mBJ run on Cu₃TeS₃Cl [R3m] (remark: doubtful) finished: hole mass (harmonic mean over directions) = 1.121 m_e
r2SCAN+D3(BJ) run on In₈Te₃Se₃S₂ [Pm], under biaxial strain of -1% in the (001) plane finished: volume = 30.8 Å³/atom
r2SCAN+rVV10 run on lutetium orthotantalate [Pc] finished: volume = 12.0 Å³/atom; vs observed: LuTaO4 (P2/c): volume = 11.92 Å³/atom (diffraction)
DFT-LDA run on lead monoselenide [P6₃/mmc] (remark: doubtful: it includes the strain energy of another functional's geometry) finished: energy relative to the rocksalt structure = 56.49 meV/atom
RPBE run on GaScCu₂O₄ [P-3m1] finished: calculated smallest direct gap = 1.250 eV
HSE06@PBE run on CsRb₃Cl₃I [Pm-3m], uniaxial strain ∥ [110]: +2%, transverse dimensions constant finished: calculated smallest direct gap = 5.335 eV
r2SCAN meta-GGA run on Hf₂N₂O [P2/c] finished: lattice constant a = 5.778 Å, lattice constant b = 5.457 Å, lattice constant c = 7.875 Å, density = 10.76 g/cm³, mean distance to the nearest neighbour = 2.078 Å, β of the conventional cell = 94.70 °
rev-vdW-DF2 run on GeBi₂Sb₂S₇ [P-3m1] finished: mean electron effective mass = 0.23 m_e
GFN1-xTB (tight binding) run on ordered WS₁.₂₅Se₀.₇₅ [Pm], Pm configuration, 35% heteroatomic pairs finished: volume = 17.7 Å³/atom
DFT (PBEsol) run on Ni6BSi2 [P-62m] finished: density of states within about 0.2 eV of the Fermi level = 0.457 states/eV per atom
GFN1-xTB (tight binding) run on MoWNb₂Se₈ [Pmm2] finished: volume = 18.5 Å³/atom
DFT-LDA run on PbSnGe₂Se₄ [Pm], under biaxial strain of +0.75% in the (001) plane finished: hole mass (harmonic mean over directions) = 0.375 m_e, energy relative to the unstrained cell = 0.810 meV/atom, mean in-plane stress, positive in tension = 0.706 GPa
DFT (PBEsol) run on LuTlTe₂ [R-3m] finished: calculated smallest direct gap = 1.394 eV
SevenNet-0 (machine-learned potential) run on KP₂ [Fd-3m] finished: bulk modulus = 89 GPa
DFT (PBE) run on rock-salt TiC [Fm-3m] finished: density = 4.892 g/cm³, mean distance to the nearest neighbour = 2.166 Å, lattice constant a = 4.332 Å, mean distance from the C site to its 6 nearest neighbours = 2.166 Å; vs observed: density = 4.92 g/cm³ (face centered cubic), a = 4.326 Å (polycrystal, X-ray diffraction)
rVV10 run on chromium phosphorus tetrasulfide, 2D form, strained +1% along both in-plane axes finished: net magnetic moment = 0.50 μB/atom
DFT-LDA run on rock-salt KCl [Fm-3m] finished: volume = 28.1 Å³/atom; vs observed: volume = 31.08 Å³/atom (298 K, diffraction)
LAK run on ordered Ta₀.₅Nb₀.₅Co₂ [P-6m2], ferromagnetic configuration finished: net magnetic moment = 1.36 μB/atom
DFT (PBE) run on Zn₅Ni₅CaSr [Cmm2], +3% strain applied along the [100] axis finished: longest distance from Zn to its first shell of neighbours = 2.740 Å, mean transverse strain = -0.758 %
PET-MAD-S 1.6 (machine-learned potential) run on In2B5AlN8 [P3m1] finished: formation energy = -0.42 eV/atom
DFT (PBEsol) run on Fe2Ni [P-3m1], +0.75% biaxial strain in the (10-10) plane finished: density of states within about 0.2 eV of the Fermi level = 1.285 states/eV per atom, mean Fermi velocity = 2.587 10⁵ m/s, spin polarisation near the Fermi level = -55.15 %, largest spin moment on one atom = 2.445 μB, energy relative to the unstrained cell = 1.049 meV/atom, mean in-plane stress, positive in tension = 2.269 GPa
PBE+D3(BJ) run on aurous chloride [P4₂/ncm] finished: calculated band gap = 1.86 eV
PET-OMAD-S+D3(BJ) (machine-learned potential) run on BiSbTe3 [R3m] (remark: without LO-TO splitting) finished: highest zone-center phonon frequency = 159 cm-1; vs observed: BiSbTe3 (alloy, R-3m): highest zone-centre phonon = 155.5 cm⁻¹ (Raman)
PET-OMat-S (machine-learned potential) run on Sn₄GeSeTe₄ [R3m], pressure: 3 GPa finished: volume = 28.8 Å³/atom